1. hafnium aluminum boride (HfAlB₄) (Pmmm): PET-OMAD-S (machine-learned potential) volume 9.2 Å³ per atom
2. beryllium mercury sulfide (BeHgS₂) (P3m1): PBEsol volume 19.2 Å³ per atom
3. GaTlPAs (R3m): PBEsol volume 24.8 Å³ per atom
4. B₂NP (P4̄m2), +3% [001] uniaxial strain: r2SCAN volume 8.9 Å³ per atom
5. V (Im3̄m), -0.5% equibiaxial strain in (001): r2SCAN volume 13.2 Å³ per atom [lab value: unstrained V (Im-3m): volume = 13.94 Å³/atom (diffraction)]
6. B2 ZnAu (Pm3̄m), at a pressure of 5 GPa: PBEsol volume 14.8 Å³ per atom [lab value: ZnAu (Pm-3m) at ambient pressure: volume = 16.23 Å³/atom (diffraction)]
7. ZrSiC₂ (P3m1): WC volume 13.4 Å³ per atom
8. ordered In₀.₇₅Ga₀.₂₅N (P4̄m2): PBEsol volume 14.4 Å³ per atom
9. B2 PdCu (Pm-3m): SCAN volume 13.2 Å³ per atom [lab value: volume = 13.34 Å³/atom (diffraction)]
10. ordered Ta₀.₇₅Nb₀.₂₅ (Fm3̄m): PET-OMAD-S (machine-learned potential) volume 17.6 Å³ per atom
11. hexagonal WC (P-6m2), +2.4% uniaxial strain along [0001]: PBE volume 10.6 Å³ per atom [lab value: unstrained WC (P-6m2): volume = 10.38 Å³/atom (diffraction)]
12. zinc selenide (ZnSe), +1% [001] uniaxial strain: PET-OMat-S (machine-learned potential) volume 23.7 Å³ per atom [lab value: unstrained ZnSe (F-43m): volume = 22.55 Å³/atom (diffraction)]
13. Ta₂RuAl intermetallic (I4/mmm): PBEsol volume 15.8 Å³ per atom
14. ordered YCd₀.₅Hg₀.₅ (P4/mmm): PET-OMAD-S (machine-learned potential) volume 24.8 Å³ per atom
15. titanium nitride (TiN), at a pressure of 3 GPa: PBE volume 9.5 Å³ per atom [lab value: TiN (Fm-3m) at ambient pressure: volume = 9.51 Å³/atom (diffraction)]
16. gallium aluminum nitride (Ga₂AlN₃) (P3m1): PBE+SOC volume 11.4 Å³ per atom
17. Al₃NSb₂ (I4̄m2): PBE volume 21.6 Å³ per atom
18. zinc-blende ZnO, -1.2% [110] uniaxial strain: PBE+D3(BJ) volume 12.1 Å³ per atom [lab value: unstrained ZnO (P63mc): volume = 11.90 Å³/atom (293 K, diffraction)]
19. 2H-NbLiS₂, -1.5% [0001] uniaxial strain: PBEsol volume 15.3 Å³ per atom [lab value: unstrained NbLiS2 (P63/mmc): volume = 15.49 Å³/atom (diffraction)]
20. CaSeO4 (I41/a): LDA volume 11.8 Å³ per atom
21. AlBNAs (R3m), at a pressure of 2 GPa: PET-OMat-S (machine-learned potential) volume 12.5 Å³ per atom
22. cubic BAs: PET-OMat-S (machine-learned potential) volume 14.0 Å³ per atom [lab value: volume = 13.63 Å³/atom (diffraction)]
23. CsCl-type AlCo: PBE volume 11.6 Å³ per atom
24. delta-HAlO₂ (Pmn2₁): PET-OMat-S (machine-learned potential) volume 7.3 Å³ per atom [lab value: volume = 7.05 Å³/atom (diffraction)]
25. ordered Ge₀.₇₅Si₀.₂₅ (P4̄m2), -3% equibiaxial strain in (001): vdW-DF-cx volume 21.8 Å³ per atom
26. calcium zinc antimonide (CaZn₂Sb₂) (P3̄m1): optB86b-vdW volume 25.4 Å³ per atom [lab value: volume = 25.50 Å³/atom (diffraction)]
27. magnesium oxide (MgO), -1.2% equibiaxial strain in (001): PBEsol volume 9.2 Å³ per atom [lab value: unstrained MgO (Fm-3m): volume = 9.34 Å³/atom (diffraction)]
28. nitratine (NaNO₃) (R3̄c), at a pressure of 5 GPa: r2SCAN volume 10.8 Å³ per atom [lab value: NaNO3 (R-3c) at ambient pressure: volume = 12.48 Å³/atom (293 K, diffraction)]
29. lanthanum gold germanide (LaAuGe) (P6₃mc), +0.75% equibiaxial strain in (0001): PET-MAD-S 1.6 (machine-learned potential) (remark: doubtful) volume 24.1 Å³ per atom [lab value: unstrained LaAuGe (P63mc): volume = 23.45 Å³/atom (diffraction)]
30. alpha-GeTe (R3m): LDA volume 25.4 Å³ per atom [lab value: GeTe (Fm-3m): volume = 27.16 Å³/atom (diffraction)]
31. hafnium titanium niobium nitride (HfTi₂NbN₄) (P6̄m2): PBEsol volume 10.1 Å³ per atom
32. Pt2Si (I4/mmm): CHGNet 0.3.0 (machine-learned potential) (remark: doubtful) volume 15.7 Å³ per atom [lab value: volume = 15.49 Å³/atom (diffraction)]